1. CsKSe (cesium potassium selenide) [P42/mmc]: HSE06 lowest zone-center optical phonon frequency (negative if imaginary) 45.48 cm⁻¹
2. Bi2AsP5S12 [Pm]: rVV10 average electron effective mass 0.41 mₑ
3. CaYSbS [R3m]: rSCAN electronic DOS in a window of about ±0.2 eV centered on the Fermi energy 0.047 states/eV per atom
4. Ge3Pb5 [R3m]: r2SCAN lowest zone-center optical phonon frequency (negative if imaginary) 15.61 cm⁻¹
5. rutile-type ruthenium oxide, -2.25% biaxial strain in the (001) plane: mBEEF atomic volume 10.1 Å³/atom [lab value: unstrained RuO2 (P42/mnm): volume = 10.45 Å³/atom (diffraction)]
6. BeCdGe2As4 [I-42m], on the lattice of BeZnGe2As4: r2SCAN (remark: without LO-TO splitting) highest phonon wavenumber at q = 0 (without LO–TO splitting) 554 cm⁻¹
7. NaCrTiS4 (sodium chromium titanium sulfide) [Cm], at 5 GPa: PBEsol+DMFT largest long-lived d-shell local moment in the paramagnetic state 2.989 Bohr magnetons, largest instantaneous d-shell magnetic moment 3.232 Bohr magnetons
8. Rb2YScSe4 [P2/m], -1.2% uniaxial strain along [001]: r2SCAN static dielectric constant ε0 12.8
9. Au-Al compound Au4Al3 [I4/mmm]: EAM (force field) (remark: doubtful: it relaxed to a cell whose proportions differ from the given one's by over 8%) second-order elastic constant C11 105.3 GPa, second-order elastic constant C12 118.4 GPa, second-order elastic constant C13 95.46 GPa, second-order elastic constant C33 119.1 GPa, second-order elastic constant C44 28.93 GPa
10. D022 TaAl3 [I4/mmm], -1% biaxial strain in the (100) plane: HSE06 (remark: without LO-TO splitting) highest phonon wavenumber at q = 0 (without LO–TO splitting) 370 cm⁻¹
11. K2NaAs (potassium sodium arsenide) [F-43m]: PBEsol harmonic average of the effective mass of holes over crystal directions 0.280 mₑ, Hill-averaged shear modulus GH 7.77 GPa, modulus of elasticity (Hill average) 20.47 GPa, second-order elastic constant C11 26.98 GPa, second-order elastic constant C12 14.45 GPa
12. Au2CuSiTe4 [I-4]: PBEsol lowest zone-center optical phonon frequency (negative if imaginary) 30.83 cm⁻¹
13. Cu3VS3Se [R3m], -0.75% uniaxial strain along [11-20]: HSE06 theoretical band gap 1.93 eV
14. Nb-Ru-Al compound NbRuAl [Cmcm], on the lattice of ZrRuAl: r2SCAN average nearest-neighbour interatomic distance 2.634 Å, ⟨d⟩ from the Nb site to its 15 NNs 3.094 Å
15. Zr-Ag-Zn compound Zr2AgZn [P4/mmm]: LDA (VWN) electronic DOS in a window of about ±0.2 eV centered on the Fermi energy 0.974 states/eV per atom, average Fermi velocity 3.382 10⁵ m/s
16. Bi4Se2S [R-3m]: LDA (remark: without LO-TO splitting) highest phonon wavenumber at q = 0 (without LO–TO splitting) 212 cm⁻¹
17. GaGe2Sb [I-42d]: PBEsol ΔEf 0.03 eV per atom
18. Fe-Ni-Al compound FeNi3Al4 [P4/mmm]: PBEsol+DMFT largest long-lived d-shell local moment in the paramagnetic state 0.322 Bohr magnetons, largest instantaneous d-shell magnetic moment 1.631 Bohr magnetons, quasiparticle mass renormalization 1.310
19. Rb2Mg2PBi [P4mm]: LDA ΔEf -0.61 eV per atom
20. AuS [C2/m], -0.75% biaxial strain in the (100) plane: rev-vdW-DF2 strain energy Es 0.573 meV atom⁻¹, average in-plane normal stress (+ tensile, − compressive) -0.548 GPa
21. tetragonal silicon(IV) sulfide [I-42d]: PBEsol atomic volume 21.7 Å³/atom [lab value: volume = 21.34 Å³/atom (diffraction)]
22. Hf-Cu-Rh-In compound HfCuRhIn [F-43m]: r2SCAN ρ_calc 11.57 g/cm^3, average nearest-neighbour interatomic distance 2.778 Å, lattice parameter along the a axis 6.415 Å, ⟨d⟩ from the Cu site to its 8 NNs 2.778 Å
23. Cr3B4 [Immm]: HSE06 theoretical band gap 0.00 eV [lab value: band gap = 0 eV (metallic, no gap)]
24. EuZnSi [P63/mmc]: MS-PBEl ΔEf -0.49 eV per atom
25. TiCoRhCu [F-43m]: PBEsol electronic DOS in a window of about ±0.2 eV centered on the Fermi energy 1.102 states/eV per atom, average Fermi velocity 2.006 10⁵ m/s, spin polarization P close to the Fermi level -46.68 %, largest atomic spin magnetic moment 0.538 Bohr magnetons
26. InGa3Al2As6 (indium gallium aluminum arsenide) [Pmm2]: PET-OMAD-S (machine-learned potential) Hill-averaged shear modulus GH 33.36 GPa, modulus of elasticity (Hill average) 84.88 GPa, Poisson's ratio from the Hill-averaged bulk and shear moduli 0.272, empirically predicted hardness HV 5.037 GPa, polycrystalline longitudinal elastic wave velocity vl 4.693 km/s, transverse acoustic velocity vT in polycrystalline form 2.625 km/s
27. titanite-type CaGe2O5 [C2/c], +1% biaxial strain in the (001) plane: r2SCAN strain energy Es 1.869 meV atom⁻¹, average in-plane normal stress (+ tensile, − compressive) 2.586 GPa
28. Ag5AlF8 (silver aluminum fluoride) [C2/m]: LDA (remark: doubtful) harmonic average of the effective mass of holes over crystal directions 2.548 mₑ
29. Ti-Zr-In compound TiZrIn [I4mm]: N12 atomic volume 20.2 Å³/atom
30. CaB2GeO6 [R-3]: PBEsol second-order elastic constant C33 157.4 GPa, second-order elastic constant C44 51.62 GPa, Poisson's ratio from the Hill-averaged bulk and shear moduli 0.279, polycrystalline longitudinal elastic wave velocity vl 7.772 km/s, transverse acoustic velocity vT in polycrystalline form 4.303 km/s, elastic Debye temperature θD 662.5 K
31. AuSnAs [P3m1]: r2SCAN atomic volume 21.8 Å³/atom
32. SrRuFeB2 (strontium ruthenium iron boride) [I-4m2]: r2SCAN net magnetic moment μ 0.39 μB/atom